Calculated properties

Task: estimate the DFT-r2SCAN result for Eu2GeS4 in P21.
Answer: ratio of bulk modulus to shear modulus 1.72, longitudinal speed of sound 3.71 km/s, transverse elastic wave velocity v$_t$ 2.12 km/s, mean sound speed 2.36 km/s, Debye characteristic temperature 241 K and minimum lattice contribution to the thermal conductivity 0.52 W/(m·K)

Q: What does DFT-r2SCAN give for Ru$_6$YAs$_4$ in P-6m2 (remark: metallic, and in good metals electrons carry most of the heat)?
A: The ratio of bulk modulus to shear modulus is 2.14, the longitudinal speed of sound is 6.00 km/s, the transverse elastic wave velocity v$_t$ is 3.22 km/s, the mean sound speed is 3.59 km/s, the Debye characteristic temperature is 431 K and the minimum lattice contribution to the thermal conductivity is 1.1 W/(m·K).

Task: estimate the r²SCAN+U result for Sr3CoRu2O9 in P-3m1.
Answer: ratio of bulk modulus to shear modulus 2.01, longitudinal speed of sound 6.63 km/s, transverse elastic wave velocity v$_t$ 3.63 km/s, mean sound speed 4.04 km/s, Debye characteristic temperature 523 K and minimum lattice contribution to the thermal conductivity 1.5 W/(m·K)

Q: What does DFT-r2SCAN give for Y$_7$Te in Cmcm (remark: metallic, and in good metals electrons carry most of the heat)?
A: The ratio of bulk modulus to shear modulus is 1.60, the longitudinal speed of sound is 4.15 km/s, the transverse elastic wave velocity v$_t$ is 2.42 km/s, the mean sound speed is 2.69 km/s, the Debye characteristic temperature is 252 K and the minimum lattice contribution to the thermal conductivity is 0.50 W/(m·K).

Q: What does DFT-r2SCAN give for La3AgC in C2/m?
A: The ratio of bulk modulus to shear modulus is 2.59, the longitudinal speed of sound is 3.09 km/s, the transverse elastic wave velocity v$_t$ is 1.56 km/s, the mean sound speed is 1.75 km/s, the Debye characteristic temperature is 172 K and the minimum lattice contribution to the thermal conductivity is 0.38 W/(m·K).

Task: estimate the r²SCAN+rVV10 result for La$_6$AsSe$_3$S$_2$ in C2/m (remark: metallic, and in good metals electrons carry most of the heat).
Answer: ratio of bulk modulus to shear modulus 1.91, longitudinal speed of sound 4.66 km/s, transverse elastic wave velocity v$_t$ 2.59 km/s, mean sound speed 2.88 km/s, Debye characteristic temperature 285 K and minimum lattice contribution to the thermal conductivity 0.60 W/(m·K)

Task: estimate the DFT-r2SCAN result for Ba2SnGe2 in Cmmm (remark: metallic, and in good metals electrons carry most of the heat).
Answer: ratio of bulk modulus to shear modulus 1.49, longitudinal speed of sound 3.59 km/s, transverse elastic wave velocity v$_t$ 2.13 km/s, mean sound speed 2.36 km/s, Debye characteristic temperature 223 K and minimum lattice contribution to the thermal conductivity 0.44 W/(m·K)

Q: What does r²SCAN+rVV10 give for C5H4O2N2 in P21?
A: The ratio of bulk modulus to shear modulus is 1.93, the longitudinal speed of sound is 4.10 km/s, the transverse elastic wave velocity v$_t$ is 2.27 km/s, the mean sound speed is 2.53 km/s, the Debye characteristic temperature is 358 K and the minimum lattice contribution to the thermal conductivity is 1.1 W/(m·K).

Task: estimate the r²SCAN+rVV10 result for NaH6TeO6F in R3.
Answer: ratio of bulk modulus to shear modulus 1.95, longitudinal speed of sound 4.62 km/s, transverse elastic wave velocity v$_t$ 2.55 km/s, mean sound speed 2.84 km/s, Debye characteristic temperature 406 K and minimum lattice contribution to the thermal conductivity 1.2 W/(m·K)

Task: estimate the DFT-r2SCAN result for Sc$_4$GePTe$_2$ in P2/m (remark: metallic, and in good metals electrons carry most of the heat).
Answer: ratio of bulk modulus to shear modulus 1.51, longitudinal speed of sound 5.46 km/s, transverse elastic wave velocity v$_t$ 3.24 km/s, mean sound speed 3.59 km/s, Debye characteristic temperature 378 K and minimum lattice contribution to the thermal conductivity 0.83 W/(m·K)

Task: estimate the r²SCAN+rVV10 result for C$_6$H$_6$N$_4$S$_4$ in C2/c.
Answer: ratio of bulk modulus to shear modulus 1.70, longitudinal speed of sound 3.51 km/s, transverse elastic wave velocity v$_t$ 2.02 km/s, mean sound speed 2.24 km/s, Debye characteristic temperature 288 K and minimum lattice contribution to the thermal conductivity 0.79 W/(m·K)

Task: estimate the DFT-r2SCAN result for PtCuSr$_3$O$_6$ in C2/c.
Answer: ratio of bulk modulus to shear modulus 1.96, longitudinal speed of sound 5.18 km/s, transverse elastic wave velocity v$_t$ 2.86 km/s, mean sound speed 3.18 km/s, Debye characteristic temperature 395 K and minimum lattice contribution to the thermal conductivity 1.1 W/(m·K)

Task: estimate the r²SCAN+rVV10 result for ordered Hf$_{0.5}$Ti$_{0.5}$Bi$_2$ in I422 (remark: metallic, and in good metals electrons carry most of the heat).
Answer: ratio of bulk modulus to shear modulus 2.24, longitudinal speed of sound 3.35 km/s, transverse elastic wave velocity v$_t$ 1.77 km/s, mean sound speed 1.98 km/s, Debye characteristic temperature 202 K and minimum lattice contribution to the thermal conductivity 0.45 W/(m·K)

Q: What does DFT-r2SCAN give for Ga$_3$Ta$_2$Zr$_3$ in P6$_3$/mcm (remark: metallic, and in good metals electrons carry most of the heat)?
A: The ratio of bulk modulus to shear modulus is 1.58, the longitudinal speed of sound is 5.34 km/s, the transverse elastic wave velocity v$_t$ is 3.13 km/s, the mean sound speed is 3.47 km/s, the Debye characteristic temperature is 389 K and the minimum lattice contribution to the thermal conductivity is 0.91 W/(m·K).

Task: estimate the r²SCAN+rVV10 result for Bi$_5$SnCa$_8$ in I-4 (remark: metallic, and in good metals electrons carry most of the heat).
Answer: ratio of bulk modulus to shear modulus 1.79, longitudinal speed of sound 3.41 km/s, transverse elastic wave velocity v$_t$ 1.93 km/s, mean sound speed 2.14 km/s, Debye characteristic temperature 202 K and minimum lattice contribution to the thermal conductivity 0.40 W/(m·K)

Task: estimate the DFT-r2SCAN result for MgMnP in P4/nmm (remark: metallic, and in good metals electrons carry most of the heat).
Answer: ratio of bulk modulus to shear modulus 1.25, longitudinal speed of sound 6.01 km/s, transverse elastic wave velocity v$_t$ 3.74 km/s, mean sound speed 4.12 km/s, Debye characteristic temperature 493 K and minimum lattice contribution to the thermal conductivity 1.2 W/(m·K)

Q: What does r²SCAN+rVV10 give for V$_2$MnS$_6$ in C2/m?
A: The ratio of bulk modulus to shear modulus is 1.87, the longitudinal speed of sound is 4.56 km/s, the transverse elastic wave velocity v$_t$ is 2.55 km/s, the mean sound speed is 2.83 km/s, the Debye characteristic temperature is 320 K and the minimum lattice contribution to the thermal conductivity is 0.77 W/(m·K).

Task: estimate the DFT-r2SCAN result for double perovskite NbTmBa$_2$O$_6$.
Answer: ratio of bulk modulus to shear modulus 1.66, longitudinal speed of sound 6.28 km/s, transverse elastic wave velocity v$_t$ 3.63 km/s, mean sound speed 4.03 km/s, Debye characteristic temperature 488 K and minimum lattice contribution to the thermal conductivity 1.2 W/(m·K)

Q: What does DFT-r2SCAN give for zincblende ZnS in F-43m?
A: The ratio of bulk modulus to shear modulus is 2.20, the longitudinal speed of sound is 5.53 km/s, the transverse elastic wave velocity v$_t$ is 2.94 km/s, the mean sound speed is 3.29 km/s, the Debye characteristic temperature is 363 K and the minimum lattice contribution to the thermal conductivity is 0.87 W/(m·K).
Experimentally, it has a longitudinal speed of sound of 5.38 km/s (sphalerite, isotropic polycrystalline average), a transverse speed of sound of 2.776 km/s (295 K, Voigt-Reuss-Hill average of measured elastic constants) and a Debye temperature of 315 K (zincblende).

Task: estimate the DFT-r2SCAN result for CrTa$_4$Si$_3$ in I4/mcm (remark: metallic, and in good metals electrons carry most of the heat).
Answer: ratio of bulk modulus to shear modulus 1.74, longitudinal speed of sound 5.55 km/s, transverse elastic wave velocity v$_t$ 3.17 km/s, mean sound speed 3.52 km/s, Debye characteristic temperature 424 K and minimum lattice contribution to the thermal conductivity 1.1 W/(m·K)

Q: What does DFT-r2SCAN give for V$_3$TiN$_4$ in Pm-3m (remark: metallic, and in good metals electrons carry most of the heat)?
A: The ratio of bulk modulus to shear modulus is 1.76, the longitudinal speed of sound is 9.20 km/s, the transverse elastic wave velocity v$_t$ is 5.23 km/s, the mean sound speed is 5.82 km/s, the Debye characteristic temperature is 829 K and the minimum lattice contribution to the thermal conductivity is 2.5 W/(m·K).

Q: What does DFT-r2SCAN give for SrCuZnGa2 in I-4m2 (remark: metallic, and in good metals electrons carry most of the heat)?
A: The ratio of bulk modulus to shear modulus is 2.19, the longitudinal speed of sound is 4.14 km/s, the transverse elastic wave velocity v$_t$ is 2.21 km/s, the mean sound speed is 2.47 km/s, the Debye characteristic temperature is 273 K and the minimum lattice contribution to the thermal conductivity is 0.66 W/(m·K).

Task: estimate the DFT-r2SCAN result for Y6Ag5Au in Cmmm (remark: metallic, and in good metals electrons carry most of the heat).
Answer: ratio of bulk modulus to shear modulus 2.48, longitudinal speed of sound 3.97 km/s, transverse elastic wave velocity v$_t$ 2.03 km/s, mean sound speed 2.28 km/s, Debye characteristic temperature 236 K and minimum lattice contribution to the thermal conductivity 0.54 W/(m·K)

Task: estimate the DFT-r2SCAN result for Co5Ir in Cmmm (remark: metallic, and in good metals electrons carry most of the heat).
Answer: ratio of bulk modulus to shear modulus 2.09, longitudinal speed of sound 5.44 km/s, transverse elastic wave velocity v$_t$ 2.94 km/s, mean sound speed 3.28 km/s, Debye characteristic temperature 431 K and minimum lattice contribution to the thermal conductivity 1.2 W/(m·K)

Task: estimate the DFT-r2SCAN result for YPt2CuSi2 in P-3m1 (remark: metallic, and in good metals electrons carry most of the heat).
Answer: ratio of bulk modulus to shear modulus 5.20, longitudinal speed of sound 4.33 km/s, transverse elastic wave velocity v$_t$ 1.70 km/s, mean sound speed 1.92 km/s, Debye characteristic temperature 224 K and minimum lattice contribution to the thermal conductivity 0.66 W/(m·K)

Task: estimate the DFT-r2SCAN result for Al$_6$Ga$_2$Ni in Immm (remark: metallic, and in good metals electrons carry most of the heat).
Answer: ratio of bulk modulus to shear modulus 2.28, longitudinal speed of sound 5.98 km/s, transverse elastic wave velocity v$_t$ 3.14 km/s, mean sound speed 3.52 km/s, Debye characteristic temperature 406 K and minimum lattice contribution to the thermal conductivity 1.0 W/(m·K)

Q: What does r²SCAN+rVV10 give for C$_{10}$H$_{15}$N$_3$O$_4$ in Pc?
A: The ratio of bulk modulus to shear modulus is 2.91, the longitudinal speed of sound is 3.88 km/s, the transverse elastic wave velocity v$_t$ is 1.89 km/s, the mean sound speed is 2.12 km/s, the Debye characteristic temperature is 307 K and the minimum lattice contribution to the thermal conductivity is 1.0 W/(m·K).

Q: What does DFT-r2SCAN give for ZnPd$_6$Zr in P4/mmm (remark: metallic, and in good metals electrons carry most of the heat)?
A: The ratio of bulk modulus to shear modulus is 3.13, the longitudinal speed of sound is 4.82 km/s, the transverse elastic wave velocity v$_t$ is 2.28 km/s, the mean sound speed is 2.56 km/s, the Debye characteristic temperature is 307 K and the minimum lattice contribution to the thermal conductivity is 0.85 W/(m·K).

Task: estimate the DFT-r2SCAN result for ordered Ba$_{1.5}$Ca$_{0.5}$Zn in P4mm (remark: metallic, and in good metals electrons carry most of the heat).
Answer: ratio of bulk modulus to shear modulus 1.59, longitudinal speed of sound 2.73 km/s, transverse elastic wave velocity v$_t$ 1.59 km/s, mean sound speed 1.77 km/s, Debye characteristic temperature 154 K and minimum lattice contribution to the thermal conductivity 0.28 W/(m·K)

Task: estimate the DFT-r2SCAN result for DySCl in P2$_1$/c.
Answer: ratio of bulk modulus to shear modulus 2.24, longitudinal speed of sound 4.30 km/s, transverse elastic wave velocity v$_t$ 2.27 km/s, mean sound speed 2.54 km/s, Debye characteristic temperature 260 K and minimum lattice contribution to the thermal conductivity 0.58 W/(m·K)

Task: estimate the r²SCAN+rVV10 result for ZrY$_3$Sb$_4$ in Cmmm (remark: metallic, and in good metals electrons carry most of the heat).
Answer: ratio of bulk modulus to shear modulus 1.65, longitudinal speed of sound 4.62 km/s, transverse elastic wave velocity v$_t$ 2.67 km/s, mean sound speed 2.97 km/s, Debye characteristic temperature 291 K and minimum lattice contribution to the thermal conductivity 0.60 W/(m·K)

Q: What does DFT-r2SCAN give for MnAl2 in Cmmm (remark: metallic, and in good metals electrons carry most of the heat)?
A: The ratio of bulk modulus to shear modulus is 1.25, the longitudinal speed of sound is 6.82 km/s, the transverse elastic wave velocity v$_t$ is 4.25 km/s, the mean sound speed is 4.68 km/s, the Debye characteristic temperature is 574 K and the minimum lattice contribution to the thermal conductivity is 1.4 W/(m·K).